When Cu2ZnSiTe2S2 in C2 is calculated with r²SCAN+rVV10 (remark: with spin-orbit coupling), the energy above the lowest-energy combination of other phases is 51 meV per atom.
When PtCaSb in Pnma is calculated with r2SCAN, the average volume per atom is 22.3 Å³/atom.
We ran r2SCAN on Al2Ti4CO in P-3m1 (spin-orbit: if heavy) and found that its logarithmic moment ω_log of the Eliashberg spectral function at the r2SCAN level, after any spin-orbit correction is 27.6 meV, its clean-limit London penetration depth (r2SCAN, with any spin-orbit correction) is 82 nm, its r2SCAN superconducting coherence length in the clean limit, including any spin-orbit correction is 1537 nm and its λ × mean-squared phonon energy from r2SCAN (SOC correction included, if any) is 414 meV².
When Al2ScGe2 in P-3m1 is calculated with r2SCAN, the bulk modulus B is 81 GPa.
When Zr2AsSe in R3m is calculated with r2SCAN, the net magnetization is 0.00 μB/atom.
When LaCuGe2 in Cmcm is calculated with linear response in r²SCAN, the electron-phonon coupling constant is 0.40.
When In2AlN3 in Cmc21 is calculated with r2SCAN, the high-frequency dielectric constant is 6.09, the frequency of the softest optical mode at the Brillouin-zone center is 106 cm^-1, the highest zone-centre vibrational frequency including the LO shift is 753 cm^-1 and the mean wavenumber of the polar vibrational modes is 426 cm^-1.
We ran r²SCAN, for the best-conducting or the mean polarisation on Au2YSi2 in I4/mmm (remark: above a zero of ε1 at 1.69 eV that is too damped to count) and found that its lowest plasmon excitation energy (polarization-averaged or polarized along the best-conducting direction) is 15.26 eV.
We ran r2SCAN on TlBi3O4Br2 in Amm2 and found that its formation energy is -1.23 eV per atom.
We ran r2SCAN on Al2V3B2 in Cmmm and found that its maximum local moment m_max is 2.19 μB, its net magnetization is 0.00 T, its Fermi-level spin polarization magnitude is 0.00 % and its energy of the lowest non-ferromagnetic order relative to the ferromagnetic state is -104 meV per magnetic atom.
When PaSc3Pd12 in P4/mmm is calculated with r2SCAN, the net magnetization is 0.00 μB/atom.
When the (0001) surface of K4BeAs2 in R-3m is calculated with r2SCAN, the surface formation energy is 0.18 J/m^2.
When SnGaCuSe4 in I-4 is calculated with r2SCAN, the κ_L along a at room temperature (BTE, r2SCAN) is 4.96 W/m-K, the b-axis κ_l at room temperature obtained by solving the BTE with the r²SCAN functional is 4.96 W/m-K, the c-axis phonon thermal conductivity κ_ph at room temperature (Boltzmann transport equation, r²SCAN meta-GGA) is 6.09 W/m-K, the Λ_50 at room temperature (phonon BTE, r2SCAN) is 89.9 nm, the mean κ_lat at room temperature with no phonon–isotope scattering (r2SCAN phonon BTE) is 5.44 W/m-K and the τ_4ph⁻¹/τ_tot⁻¹ for heat-carrying modes (r2SCAN-BTE, T = 300 K) is 10.4 %.
We ran r2SCAN on Fe2La2Se5 in Cmc21 and found that its net magnetization is 0.00 μB/atom.
When CoLaGe2 in Cmcm is calculated with r2SCAN, the minimum Grüneisen parameter of zone-center modes above 50 cm⁻¹ is 0.41, the mode Grüneisen parameter γ_i for the highest zone-centre optical mode is 1.69, the dω/dP of the highest-frequency Γ-point mode is 4.89 cm⁻¹ per GPa, the frequency of the highest optical mode at q = 0 neglecting LO–TO splitting is 269 cm^-1, the pressure derivative of the highest Raman-active phonon frequency is 4.89 cm⁻¹ per GPa and the bulk modulus under hydrostatic pressure is 93 GPa.
We ran r2SCAN on In2ZnGeN4 in I-42m and found that its calculated density is 6.57 g/cm³, its energy above the lowest-energy combination of other phases is 47 meV per atom and its atomisation energy per atom is 3.83 eV per atom.
When silver metagermanate in P212121 is calculated with r2SCAN, the net magnetization is 0.00 μB/atom.
We ran r2SCAN on IrTa in Pmma and found that its formation energy is -0.64 eV per atom.
We ran r²SCAN+rVV10 on alpha-platinum dioxide in P63mc and found that its κ_L along a at room temperature (BTE, r2SCAN) is 443.13 W/m-K, its b-axis κ_l at room temperature obtained by solving the BTE with the r²SCAN functional is 443.13 W/m-K, its c-axis phonon thermal conductivity κ_ph at room temperature (Boltzmann transport equation, r²SCAN meta-GGA) is 5.32 W/m-K, its Λ_50 at room temperature (phonon BTE, r2SCAN) is 380.7 nm, its mean κ_lat at room temperature with no phonon–isotope scattering (r2SCAN phonon BTE) is 320.63 W/m-K and its τ_4ph⁻¹/τ_tot⁻¹ for heat-carrying modes (r2SCAN-BTE, T = 300 K) is 6.1 %.
When palladium(II) selenide in P42/m is calculated with r²SCAN+rVV10, the average volume per atom is 19.8 Å³/atom. Experimentally, PdSe (P42/mbc) has a volume of 19.50 Å³/atom (153 K, diffraction).
When Ir2NiYSi2 in Imma is calculated with r2SCAN, the photon-energy span of the hyperbolic band is 0.00 eV, the metric chroma (C*) is 5, the L* value is 75, the color coordinate a* is 3, the color coordinate b* is 3 and the lowest plasma energy ħω_p over all polarisations is 2.75 eV.
We ran HSE06 on Ti2ZnMgO6 in R3 and found that its highest principal lattice thermal conductivity at room temperature from the Peierls–Boltzmann equation with the HSE06 hybrid functional is 6.17 W/m-K.
When magnesium orthotellurate in R-3 (carriers: holes) is calculated with HSE06, the hole mass m_h along the lowest-mass direction with the HSE06 hybrid functional is 5.68 m_e, the HSE06 hole effective mass along the heaviest direction is 5.90 m_e, the assured m*_DOS,h (HSE06) is 8.77 m_e, the p-type Fermi surface complexity factor calculated with the HSE06 hybrid functional is 2.8, the assured HSE06 complexity factor for holes is 2.8 and the minimum vertical separation between the two highest valence bands near the VBM (HSE06) is 0.12 eV.
When rock-salt YS in Fm-3m is calculated with linear response in r²SCAN, the electron-phonon coupling constant is 0.71.